Q: What does GGA-PBE give for the (010) surface of orthorhombic NbTaCS (#44) (9.5 Å thin film)?
A: The N(E) within ~0.2 eV of E_F is 0.521 states/eV per atom.

Task: estimate the r²SCAN result for the (010) surface of froodite (PdBi2) (6.4 Å thin film).
Answer: N(E) within ~0.2 eV of E_F 0.523 states/eV per atom

Q: What does WC give for tetragonal Au4Ti (#87) (remark: doubtful)?
A: The N(E) within ~0.2 eV of E_F is 0.469 states/eV per atom.

Q: What does RPBE give for cubic InMnNi2 (#225)?
A: The N(E) within ~0.2 eV of E_F is 0.661 states/eV per atom, the average Fermi velocity is 4.672 10⁵ m/s, the spin polarisation of the electronic states near the Fermi level is -35.50 % and the largest on-site spin moment is 3.652 Bohr magnetons.
In experiments on it, the ordered moment is 3.7 μB (for Mn, 15 K, XMCD).

Task: estimate the r²SCAN result for NbRu2Al (Fm-3m).
Answer: N(E) within ~0.2 eV of E_F 0.047 states/eV per atom

Q: What does GGA-PBE give for the (110) surface of cubic GaPtLi2 (#216) (8.5 Å thin film)?
A: The N(E) within ~0.2 eV of E_F is 0.377 states/eV per atom.

Q: What does DFT-LDA give for a 2D sheet of 1T-titanium(IV) selenide (1-layer slab)?
A: The N(E) within ~0.2 eV of E_F is 0.318 states/eV per atom.

Q: What does GGA-PBEsol give for the (11-20) surface of rhombohedral cobalt monoaluminide (#166) (8.0 Å thin film)?
A: The N(E) within ~0.2 eV of E_F is 0.936 states/eV per atom, the spin polarisation of the electronic states near the Fermi level is -40.27 % and the largest on-site spin moment is 1.087 Bohr magnetons.

Task: estimate the revPBE result for the (100) surface of orthorhombic NiTiSi2 (#31) (5.7 Å thin film).
Answer: N(E) within ~0.2 eV of E_F 0.720 states/eV per atom

Q: What does WC give for the (100) surface of tetragonal AuZr2 (#139) (6.6 Å thin film)?
A: The N(E) within ~0.2 eV of E_F is 1.183 states/eV per atom.

Task: estimate the DFT-LDA result for the (110) surface of MgAg2 (C2/m) (5.9 Å film) (remark: doubtful).
Answer: N(E) within ~0.2 eV of E_F 0.363 states/eV per atom

Task: estimate the DFT-LDA result for the (100) surface of orthorhombic NiCo2Si6 (#71) (5.7 Å thin film).
Answer: N(E) within ~0.2 eV of E_F 0.507 states/eV per atom

Q: What does r²SCAN give for the (110) surface of orthorhombic VTiGe2Si2 (#22) (4.1 Å thin film)?
A: The N(E) within ~0.2 eV of E_F is 0.463 states/eV per atom.

Task: estimate the GGA-PBEsol result for the (001) surface of orthorhombic GaAlP2 (#59) (14.4 Å thin film).
Answer: N(E) within ~0.2 eV of E_F 0.376 states/eV per atom

Q: What does r²SCAN give for the (11-20) surface of rhombohedral Al6Ni (#166) (5.6 Å thin film)?
A: The N(E) within ~0.2 eV of E_F is 0.393 states/eV per atom.

Q: What does GGA-PBEsol give for the (0001) surface of hcp Cu (P63/mmc) (4.1 Å film)?
A: The N(E) within ~0.2 eV of E_F is 0.343 states/eV per atom.

Q: What does GGA-PBE give for the (010) surface of Ta2NbC3 (Immm) (9.0 Å film)?
A: The N(E) within ~0.2 eV of E_F is 0.344 states/eV per atom.

Q: What does GGA-PBEsol give for TaNiSi (F-43m)?
A: The N(E) within ~0.2 eV of E_F is 0.714 states/eV per atom and the average Fermi velocity is 3.892 10⁵ m/s.

Task: estimate the DFT-LDA result for the (100) surface of orthorhombic PtZrGe2 (#31) (4.1 Å thin film).
Answer: N(E) within ~0.2 eV of E_F 0.522 states/eV per atom

Task: estimate the DFT-LDA result for the (10-10) surface of hexagonal RuScGe (#189) (11.9 Å thin film).
Answer: N(E) within ~0.2 eV of E_F 0.590 states/eV per atom

Task: estimate the r²SCAN result for NiSi2 (Fm-3m).
Answer: N(E) within ~0.2 eV of E_F 0.277 states/eV per atom and average Fermi velocity 6.845 10⁵ m/s

Q: What does r²SCAN give for the (11-20) surface of trigonal TaNbC (#156) (6.3 Å thin film)?
A: The N(E) within ~0.2 eV of E_F is 0.859 states/eV per atom.

Q: What does DFT-LDA give for the (110) surface of L21 SnTiRu2 (6.6 Å thin film) (remark: doubtful)?
A: The N(E) within ~0.2 eV of E_F is 0.799 states/eV per atom.

Q: What does GGA-PBEsol give for NiAs-type PtBi (P63/mmc)?
A: The N(E) within ~0.2 eV of E_F is 0.463 states/eV per atom.

Q: What does PBE+D3(BJ) give for a 2D sheet of monoclinic ReMo2S3Se3 (#8) (2L) (remark: doubtful: the cell may not be fully relaxed)?
A: The N(E) within ~0.2 eV of E_F is 0.497 states/eV per atom.

Task: estimate the r²SCAN result for the (110) surface of HfOs (Pm-3m) (11.4 Å film).
Answer: N(E) within ~0.2 eV of E_F 0.550 states/eV per atom

Task: estimate the DFT-LDA result for the (110) surface of KHg2 (Imma) (10.8 Å film) (remark: doubtful).
Answer: N(E) within ~0.2 eV of E_F 0.476 states/eV per atom

Q: What does GGA-PBEsol give for a (010) film of CrMnAs2 (about 12 Å thick (on the ordered crystal's own axes), with Mo for the outermost Cr)?
A: The N(E) within ~0.2 eV of E_F is 0.780 states/eV per atom and the spin polarisation of the electronic states near the Fermi level is 11.37 %.

Q: What does r²SCAN give for a (001)-oriented slab of GaPt (thickness ~8 Å, Al replacing the outermost Pt atoms)?
A: The N(E) within ~0.2 eV of E_F is 0.228 states/eV per atom.

Task: estimate the GGA-PBEsol result for the (001) surface of rocksalt lanthanum monoantimonide (#225) (6.5 Å thin film) (remark: doubtful).
Answer: N(E) within ~0.2 eV of E_F 0.072 states/eV per atom

Task: estimate the rev-vdW-DF2 result for a 2D sheet of monoclinic TiWZr2Se8 (#12) (1-layer slab) (remark: doubtful).
Answer: N(E) within ~0.2 eV of E_F 0.506 states/eV per atom

Task: estimate the r²SCAN result for the (010) surface of orthorhombic TiZrC2 (#59) (4.5 Å thin film) (remark: doubtful).
Answer: N(E) within ~0.2 eV of E_F 0.117 states/eV per atom